First-principles data

1. Pb3SnRu2O9 (P4/mmm): WC net magnetization 0.22 Bohr magnetons per atom
2. palladium chromium oxide (PdCrO2) (C2/m, no. 12), +3% biaxial (001) strain at constant perpendicular cell length: DFT-PBE net magnetization 0.00 Bohr magnetons per atom
3. intermetallic CoMn (R-3m, no. 166): WC (remark: doubtful) net magnetization 0.04 Bohr magnetons per atom
4. tantalum titanium vanadium oxide (TaTiV2O8) (Cm, no. 8): DFT-PBE net magnetization 0.25 Bohr magnetons per atom
5. OsK2Cl4Br2 (Imm2, no. 44): DFT-PBE net magnetization 0.22 Bohr magnetons per atom
6. Sr2RuSnO6 (P4/mmm), at 5 GPa: DFT-r2SCAN net magnetization 0.20 Bohr magnetons per atom
7. CdMnSe2 (Cm), +1.5% uniaxial strain along [001]: DFT-r2SCAN net magnetization 0.00 Bohr magnetons per atom
8. VO2(B) (C2/m): HSEsol net magnetization 0.33 Bohr magnetons per atom
9. tungsten vanadium sulfide (W3VS8) (P-6m2, no. 187), -2.25% biaxial (0001) strain at constant perpendicular cell length: DFT (LDA) (remark: doubtful: the run may have ended in a false, metastable or unconverged electronic or spin state) net magnetization 0.00 Bohr magnetons per atom
10. barium iron tantalate (Fm-3m, no. 225): DFT-PBEsol net magnetization 0.50 Bohr magnetons per atom
11. VFeBr6, sheet: DFT-PBEsol net magnetization 0.38 Bohr magnetons per atom
12. intermetallic WCo7 (Pmm2, no. 25): DFT-PBE net magnetization 1.08 Bohr magnetons per atom
13. vanadium cobalt germanide (V4Co7Ge6) (Im-3m, no. 229), at the lattice parameters of Ti4Co7Ge6: DFT-r2SCAN net magnetization 0.66 Bohr magnetons per atom
14. tungsten titanium rhenium sulfide (WTi2ReS8) (P3m1, no. 156): rev-vdW-DF2 net magnetization 0.04 Bohr magnetons per atom
15. potassium nickel zinc oxide (K2Ni4Zn2O7) (P42/mnm, no. 136): DFT-r2SCAN net magnetization 0.00 Bohr magnetons per atom
16. hafnium cobalt silicide (HfCoSi) (F-43m, no. 216): DFT-PBE net magnetization 0.27 Bohr magnetons per atom
17. D019 SnFe3 (P63/mmc, no. 194), +1% biaxial strain parallel to (0001): DFT-r2SCAN net magnetization 1.98 Bohr magnetons per atom; vs observed: SnFe3 (P63/mmc): net moment = 1.7 μB/atom (at 2 K, by SQUID magnetometry, on a single crystal)
18. LiFeS2 (P-3m1): DFT-PBEsol net magnetization 0.25 Bohr magnetons per atom
19. Sc3Mn3Sn2 (P-6m2): DFT-PBEsol net magnetization 1.05 Bohr magnetons per atom
20. palladium nickel copper carbide (Pd5Ni3Cu2C2) (F-43m, no. 216): DFT-PBE net magnetization 0.14 Bohr magnetons per atom
21. MnCdSSe (Cm, no. 8): DFT-PBEsol net magnetization 1.25 Bohr magnetons per atom
22. Co4BC (I422), spins ferromagnetic: DFT (LDA) net magnetization 0.44 Bohr magnetons per atom
23. VGa3 (Pm-3n), at 10 GPa: DFT-PBE (remark: not the ground state) net magnetization 0.12 Bohr magnetons per atom
24. MoF3 (R-3c): DFT-r2SCAN net magnetization 0.00 Bohr magnetons per atom